Simulation summary

Within MACE-MPA-0 (machine-learned potential), tetragonal Lu₂SbO₂ (#139) is found to have an enthalpy of formation of -2.85 eV/atom. Ga2TeS (P-6m2) (P3m1 order with 0% unlike pairs) was studied in r2SCAN+D3(BJ) (remark: doubtful: a label or description may not fit the structure that was computed), where its energy per atom referenced to the P63mc atomic arrangement equals -0.362 meV per atom. tetragonal MnFe₅Ga₂ (#139) was studied in r2SCAN-L, where its average DOS within approximately ±0.2 eV of the Fermi level equals 0.678 states/eV per atom, its spin polarisation near the Fermi level equals 14.19 % and its largest local magnetic moment (spin contribution) equals 2.512 μB. Within PET-OMat-S (machine-learned potential), monoclinic ordered Ga₀.₄Sc₀.₆N (#12) is found to have an atomic volume of 10.9 Å³/atom. rock-salt cadmium(II) oxide was studied in LDA, where its calculated electronic band gap equals 0.00 eV. In the lab, CdO (Fm-3m) shows a band gap of 0.84 eV (100 K, thermoreflectance). tetragonal CuGa₂PSe₂ (#119) was studied in GGA-PBEsol, where its atomic volume equals 21.0 Å³/atom. rhombohedral Ba₂LaRuO₆ (#148) (uniaxial [11̄00] strain of +1.6%) was studied in HSE06, where its largest local magnetic moment (spin contribution) equals 2.196 μB, its strain energy per atom equals 0.884 meV per atom and its uniaxial stress σ (positive in tension) equals 1.629 GPa. In experiments on unstrained Ba2LaRuO6 (P-1), the ordered moment is 1.96 μB (powder, for Ru, neutron diffraction). rhombohedral Cr₃Te₄ (#148) was studied in LDA (remark: doubtful: it includes the strain energy of another functional's geometry), where its enthalpy of formation equals -0.15 eV/atom. Within LDA, tetragonal Ir₅CoAl₄ (#123) (pressurized to 20 GPa) is found to have an average DOS within approximately ±0.2 eV of the Fermi level of 0.517 states/eV per atom, a spin polarisation near the Fermi level of -57.25 % and a largest local magnetic moment (spin contribution) of 1.793 μB. Within SCAN, orthorhombic HfZrTa₆Ge₄ (#38) is found to have an average DOS within approximately ±0.4 eV of the Fermi level of 0.364 states/eV per atom. Within MACE-MPA-0 (machine-learned potential), trigonal ScNb₃C₂P₂ (#156) (remark: without LO-TO splitting) is found to have a top zone-centre optical mode of 540 1/cm. trigonal Zr₂TiS₄Se₂ (#156) was studied in PET-MAD-S 1.6+D3(BJ) (machine-learned potential), where its enthalpy of formation equals -1.65 eV/atom. orthorhombic SrCaY₄O₈ (#38) was studied in MS-PBEl (remark: doubtful: it includes the strain energy of another functional's geometry), where its enthalpy of formation equals -3.32 eV/atom. Within GGA-PBEsol, Y2FeAu (P4/mmm) (-0.75% biaxial strain in the (001) plane) is found to have a perpendicular strain ε⊥ along the (001) normal of 0.586 %. Within G0W0+BSE, triclinic CsAuS₂O₈ (#2) is found to have a binding energy of the lowest zero-momentum exciton of 2.633 eV, a first bright exciton energy EX of 4.638 eV and a n_BSE(589 nm) of 1.716. CeRu2As2 (I4/mmm) was studied in GGA-PBEsol, where its atomic volume equals 17.5 Å³/atom. hexagonal PuIr₃B₂ (#191) (ε_biax = +2.4% in the (0001) plane) was studied in GGA-PBEsol, where its perpendicular strain ε⊥ along the (0001) normal equals -1.638 %. monoclinic OsAg₂CuO₄ (#10) was studied in MACE-MPA-0 (machine-learned potential) (remark: doubtful: it relaxed to a cell whose proportions differ from the given one's by over 8%), where its atomic volume equals 13.4 Å³/atom. Within r²SCAN, vacancy-ordered double perovskite Rb2PtCl6 (Fm-3m) (+1% biaxial strain in the (001) plane) (remark: doubtful) is found to have a me* of 0.77 m0. Within WC, hexagonal Ti₃VAl₂N₂ (#187) (remark: doubtful: it includes the strain energy of another functional's geometry) is found to have an energy per atom referenced to the P3m1 atomic arrangement of 0.098 meV per atom. Within GGA-PBEsol, EuAgGa3 (I4mm) (remark: not the ground state) is found to have an enthalpy of formation of -0.45 eV/atom. rhombohedral Mg₃Hg₂SeTe₄ (#160) (ε_biax = +2% in the (0001) plane) was studied in TASK, where its calculated electronic band gap equals 1.07 eV. orthorhombic SrCaSc₄O₈ (#38) was studied in r²SCAN, where its enthalpy of formation equals -3.68 eV/atom. A15 Zr₃Au (ε_biax = -2% in the (110) plane) was studied in PET-OMat-S (machine-learned potential), where its atomic volume equals 20.7 Å³/atom. In the lab, unstrained Zr3Au (Pm-3n) shows a volume of 20.64 Å³/atom (diffraction).